monoclinic molybdenum(IV) oxide, no spin; r2SCAN+U; volume: 11.0 Å³ per atom; vs expt.: MoO2 (P21/c): volume 10.96 Å³/atom (diffraction)
MnAu4 (I4/m); PBE; largest atomic moment: 4.04 μB; magnetisation: 0.56 T; size of the spin polarisation at Fermi level: 11 %; lead of parallel spins over the best other order: 78 meV per magnetic atom; vs expt.: ordered moment 4.15 μB (for Mn), saturation moment per atom 0.83 μB (Ni4Mo type, extrapolated to 0 K)
RaMnO2 (P21/c); r2SCAN+U; largest atomic moment: 3.86 μB; magnetisation: 0.00 T; lead of parallel spins over the best other order: -142.7 meV per magnetic atom
Nb5Pd4P4 (I4/m); PBE; density: 8.52 g/cm³; energy above competing phases: 20 meV/atom; cohesive energy: 5.67 eV/atom; states at Fermi level: 0.45 per eV per atom
TiTc (Pm-3m); the RPA on formation and cohesion (on PBE's orbitals); formation energy by the RPA: -0.46 eV per atom; cohesive energy by the RPA: 6.10 eV per atom
BC8N (R3m); PBE; bulk modulus: 415 GPa
caesium nitrite (P21); r2SCAN+rVV10; magnetic moment: 0.00 μB per atom
KNa2P (Fm-3m); G₀W₀@r2SCAN, before the exciton; calculated band gap by G0W0, before the exciton: 2.33 eV